Calculated properties

Q: What does r²SCAN + SOC give for C15H9F5N2O2 (P-1, triclinic)?
A: The r2SCAN gap with the coupling is 3.36 eV.

Task: estimate the r²SCAN + SOC result for Ti5CaBa4O15 (P4/mmm, tetragonal).
Answer: r2SCAN gap with the coupling 2.15 eV

Task: estimate the r²SCAN + SOC result for Bi6SnTe10 (R-3m).
Answer: r2SCAN gap with the coupling 0.06 eV

Task: estimate the r²SCAN + SOC result for CaSeBr (C2/m, monoclinic).
Answer: r2SCAN gap with the coupling 1.15 eV

Task: estimate the r²SCAN + SOC result for Bi2Ba3O8 (R-3m, rhombohedral).
Answer: r2SCAN gap with the coupling 1.92 eV

Task: estimate the r²SCAN + SOC result for MgRb6Br8 (Fm-3m, cubic).
Answer: r2SCAN gap with the coupling 4.56 eV

Task: estimate the r²SCAN + SOC result for AuAgCs2Cl6 (I4/mmm, tetragonal).
Answer: r2SCAN gap with the coupling 0.50 eV

Q: What does r²SCAN + SOC give for GaLiSeS (Cc, monoclinic)?
A: The r2SCAN gap with the coupling is 3.05 eV.

Task: estimate the r²SCAN + SOC result for NaLi3N4H8 (I-4, tetragonal).
Answer: r2SCAN gap with the coupling 3.21 eV

Q: What does r²SCAN + SOC give for CaGeSeO6 (P-31c, trigonal)?
A: The r2SCAN gap with the coupling is 3.72 eV.

Q: What does r²SCAN + SOC give for NbTlTeO6 (Ima2, orthorhombic)?
A: The r2SCAN gap with the coupling is 3.15 eV.

Task: estimate the r²SCAN + SOC result for PbNaKS2 (C2/m, monoclinic).
Answer: r2SCAN gap with the coupling 1.80 eV

Task: estimate the r²SCAN + SOC result for trigonal Cs3Sb2Cl9 (P-3m1, trigonal).
Answer: r2SCAN gap with the coupling 2.20 eV
When it is measured, the optical gap is 2.86 eV (295 K, UV-vis absorption).

Q: What does r²SCAN + SOC give for SiH (P-3m1)?
A: The r2SCAN gap with the coupling is 2.25 eV.

Q: What does r²SCAN + SOC give for ScCuSb2S5 (Cmc21, orthorhombic)?
A: The r2SCAN gap with the coupling is 0.96 eV.

Q: What does r²SCAN + SOC give for VO2F (P1)?
A: The r2SCAN gap with the coupling is 1.86 eV.